{"formula": "H12CuGeN2O6", "sg": "P-1", "case": "keeping the H12CuSnN2O6 lattice", "xc": "HSE06", "net spin moment [μB/atom]": 0.05}
{"formula": "TiMo2PtS8", "sg": "P3m1", "case": "-1% biaxial strain in the (0001) plane", "xc": "GFN1-xTB (tight binding)", "remark": "doubtful: it relaxed to a cell whose proportions differ from the given one's by over 8%", "electronic density of states near the Fermi level (within about 0.4 eV) [states/eV per atom]": 0.514, "strain-induced change in total energy [meV atom⁻¹]": 1.655, "average in-plane normal stress (+ tensile, − compressive) [GPa]": -1.429}
{"formula": "Ti2Zr3HfN6", "sg": "Cm", "xc": "PBEsol", "electronic density of states near the Fermi level (within about 0.4 eV) [states/eV per atom]": 0.375, "polycrystalline shear modulus in the Voigt-Reuss-Hill approximation [GPa]": 168.7, "Young's modulus E in the Hill approximation [GPa]": 418.9}
{"formula": "AgNaClBr", "sg": "R3m", "case": "-1.5% (0001) biaxial strain", "xc": "PET-OMat-S (machine-learned potential)", "strain-induced change in total energy [meV atom⁻¹]": 1.502, "average in-plane normal stress (+ tensile, − compressive) [GPa]": -0.656}
{"formula": "defect chalcopyrite Ga2CdTe4", "sg": "I-4", "case": "+3.6% (001) biaxial strain", "expt.": "unstrained Ga2CdTe4 (I-4): volume 31.32 Å³/atom (diffraction)", "xc": "r2SCAN+D3(BJ)", "volume per atom [Å^3/atom]": 32.9}
{"formula": "Ga2Mo3Ta3C4", "sg": "P3m1", "xc": "revTPSS", "electronic density of states near the Fermi level (within about 0.4 eV) [states/eV per atom]": 0.423}
{"formula": "InScZnO4", "sg": "R3m", "case": "at 12 GPa", "xc": "MACE-MPA-0 (machine-learned potential)", "volume per atom [Å^3/atom]": 12.1}
{"formula": "LuYF6", "sg": "P2/m", "xc": "optB88-vdW", "electron effective mass [m0]": 0.55}
{"formula": "Ir2Pt2SiGe3", "sg": "Pm", "xc": "r2SCAN", "mean distance d_avg of the 10 nearest atoms from the Ir site [Å]": 2.681}
{"formula": "SbB3N4", "sg": "Pmm2", "xc": "PBE+D3(BJ)", "volume per atom [Å^3/atom]": 13.1}
{"formula": "Zr2PbBaO6", "sg": "Pmm2", "case": "-1.5% (001) biaxial strain", "xc": "SevenNet-0 (machine-learned potential)", "strain-induced change in total energy [meV atom⁻¹]": 5.062, "average in-plane normal stress (+ tensile, − compressive) [GPa]": -3.447}
{"formula": "ZrHf2S5Te", "sg": "P3m1", "case": "+1.6% (0001) biaxial strain", "xc": "vdW-DF", "remark": "doubtful", "electronic density of states near the Fermi level (within about 0.2 eV) [states/eV per atom]": 0.136}
{"formula": "CoFeNa2As2", "sg": "P-4m2", "xc": "PET-OMat-S (machine-learned potential)", "polycrystalline shear modulus in the Voigt-Reuss-Hill approximation [GPa]": 28.54, "Young's modulus E in the Hill approximation [GPa]": 70.53, "C11 [GPa]": 101.9, "C12 [GPa]": 26.68, "C13 [GPa]": 28.89, "C33 [GPa]": 49.63}
{"formula": "PbSbAsO6", "sg": "P-31c", "case": "-1.2% biaxial strain in the (0001) plane", "xc": "MACE-MPA-0 (machine-learned potential)", "volume per atom [Å^3/atom]": 14.1}
{"formula": "Al3GaIn2As6", "sg": "Cm", "case": "+1% (010) biaxial strain", "xc": "PBE", "strain-induced change in total energy [meV atom⁻¹]": 1.928, "average in-plane normal stress (+ tensile, − compressive) [GPa]": 1.228}
{"formula": "Ge2Y2Te5", "sg": "P-3m1", "case": "-1.5% uniaxial strain parallel to [1-100]", "xc": "rev-vdW-DF2", "a [Å]": 4.252, "unit cell dimension c [Å]": 17.47, "ρ_calc [g/cm^3]": 5.782, "average nearest-neighbor distance [Å]": 2.979, "shortest center-to-vertex distance in the Y coordination polyhedron [Å]": 2.959, "largest Y–ligand distance in the first coordination shell [Å]": 3.210}